Within LDA, MoSSe (P$\bar{3}$m1, trigonal) is found to have a shear modulus (Hill average) of 46.84 GPa, a Young's modulus (Hill average) of 113.1 GPa, an elastic constant C11 of 218.5 GPa, an elastic constant C12 of 52.64 GPa and an elastic constant C13 of 15.78 GPa.
VI2 (P-3m1) was studied in LDA, where its shear modulus (Hill average) equals 14.11 GPa, its Young's modulus (Hill average) equals 35.47 GPa, its elastic constant C11 equals 70.31 GPa, its elastic constant C12 equals 19.96 GPa, its elastic constant C13 equals 11.33 GPa and its elastic constant C33 equals 24.50 GPa.
Experimentally, Si (Fd-3m) has a shear modulus of 68.1 GPa (treated as isotropic solid), a Young's modulus of 163 GPa (single crystal, listed for {111} crack plane), a C11 of 166 GPa (single crystal, 300 K), a C12 of 64 GPa (cubic, single crystal, 298 K) and a C44 of 79 GPa (298 K). Within LDA, diamond cubic Si (Fd-3m) is found to have a shear modulus (Hill average) of 61.69 GPa, a Young's modulus (Hill average) of 151.6 GPa, an elastic constant C11 of 155.4 GPa, an elastic constant C12 of 61.98 GPa and an elastic constant C44 of 74.31 GPa.
ZrPtGe (F$\bar{4}$3m, cubic) was studied in PET-MAD-S 1.6 (machine-learned potential), where its shear modulus (Hill average) equals 52.72 GPa, its Young's modulus (Hill average) equals 140.8 GPa, its elastic constant C11 equals 193.8 GPa, its elastic constant C12 equals 117.2 GPa and its elastic constant C44 equals 65.28 GPa.
Cd$_{3}$BeS$_{3}$Se (R3m, rhombohedral) was studied in PET-OMAD-S (machine-learned potential), where its shear modulus (Hill average) equals 22.62 GPa, its Young's modulus (Hill average) equals 60.70 GPa, its elastic constant C11 equals 98.05 GPa, its elastic constant C12 equals 46.45 GPa, its elastic constant C13 equals 44.84 GPa and its elastic constant C33 equals 107.2 GPa.
Within MACE-MPA-0+D3(BJ) (machine-learned potential), In$_{4}$PAs$_{2}$Sb (P3m1, trigonal) is found to have a shear modulus (Hill average) of 20.14 GPa, a Young's modulus (Hill average) of 53.90 GPa, an elastic constant C11 of 81.99 GPa, an elastic constant C12 of 47.30 GPa, an elastic constant C13 of 34.00 GPa and an elastic constant C33 of 106.1 GPa.
As measured, C (Fd-3m) has a shear modulus of 535.1 GPa (single crystal, 0 K), a Young's modulus of 1143 GPa (diamond), a Poisson's ratio of 0.07 (diamond, indenter), a Knoop hardness of 7000 kgf/mm² (diamond, 298 K) and a longitudinal speed of sound of 18.3 km/s (diamond, average longitudinal velocity). Within Tersoff (force field), C (Fd$\bar{3}$m, cubic) is found to have a shear modulus (Hill average) of 571.7 GPa, a Young's modulus (Hill average) of 1202 GPa, an energy relative to the R-3 structure of -1251 meV/atom, a Poisson's ratio (Hill average) of 0.051, a Vickers hardness (empirical estimate) of 86.33 GPa and a longitudinal speed of sound in a polycrystal of 18.53 km/s.
AlBAsSb (Pmm2, orthorhombic) was studied in PET-OMat-S (machine-learned potential), where its shear modulus (Hill average) equals 41.51 GPa, its Young's modulus (Hill average) equals 105.1 GPa, its Poisson's ratio (Hill average) equals 0.266, its Vickers hardness (empirical estimate) equals 6.268 GPa, its longitudinal speed of sound in a polycrystal equals 5.333 km/s and its transverse speed of sound in a polycrystal equals 3.012 km/s.